According to r²SCAN, Fe3Te4 (R-3) has a volume of 23.4 Å³/atom.
At the HSEsol level, Ag5ZnBeAl5Te12 (C2) shows a density of 5.46 g/cm³.
At the r²SCAN level, the neutral S vacancy (V(S)) in Ca9As2S6 (Pnma) shows a change of the net moment by a vacancy of 0.00 μB.
According to r2SCAN, averaged at 300 K, over all directions, Mg2ZnO3 (Cmcm) has a mean hole mass of 0.86 mₑ.
According to r2SCAN+rVV10, In3Se4S (R-3m) has a shear modulus of 10 GPa and a Young's modulus of 27 GPa.
According to the study of a defect (r2SCAN+rVV10, against HSE06's band edges, with one trapped carrier's self-interaction removed), Na on Ca's site in Ca2SnS4 (Pnma) has a defect's formation energy in mid-gap, under the growth that favours it of 0.34 eV.
As measured, BaTiO3 (P4mm) has a band gap of 3.2 eV. At the HSE level, rhombohedral BaTiO3 (R3m) shows a theoretical band gap of 4.11 eV.
At the r²SCAN level, LiCuAl2S4 (Pc) shows an electrons' distance to the next band at their edge of 0.69 eV, a holes' least distance to the next band, among the states near their edge of 0.00 eV, a hole mass in the lightest direction of 3.03 mₑ, a hole mass in the heaviest direction of 12.18 mₑ, a distance from the holes' edge to the other spin's of 0.00 eV and a holes' distance to the next band at their edge of 0.17 eV.
According to r²SCAN, Ir4Hg2Al3(001) surface (I4/mmm) (slab: large) has an adsorption energy of H by r2SCAN of 0.32 eV, an adsorption energy of O by r2SCAN of 1.81 eV and an adsorption energy of H less that of O by r2SCAN of -1.49 eV.
At the r²SCAN level, Ni8Cu3ZnGa2Ge5(001) surface (Pm) shows an adsorption energy of H by r2SCAN of -0.55 eV, an adsorption energy of CH3 by r2SCAN of 0.56 eV and an adsorption energy of H less that of CH3 by r2SCAN of -1.11 eV.
According to r²SCAN, Ti3Co4Be7Si (R-3m) has a density of 4.97 g/cm³, an energy above competing phases of 101 meV/atom, a cohesive energy of 4.57 eV/atom and a states at Fermi level of 0.31 per eV per atom.
At the r²SCAN level, chalcopyrite AgFeSe2 (I-42d) shows a formation energy of -0.32 eV/atom.
According to r²SCAN, Be4Se3S(10-10) surface (P6_3mc) has an ionization potential of 6.18 eV.
In experiments on BeSiN2 (wurtzite, P63mc), the density is 3.12 g/cm³ (pycnometric). According to r²SCAN, BeSiN2 (Pmc2_1) has a density of 3.26 g/cm³, an energy above competing phases of -139 meV/atom and a cohesive energy of 5.91 eV/atom.
According to HSE, Os2GaAl3 (Amm2) has a theoretical least direct gap of 0.96 eV and a theoretical band gap with spin-orbit coupling of 0.97 eV.
According to r2SCAN+rVV10, NaSc2Mg2B6 (P-6m2) has a formation energy of -0.52 eV/atom.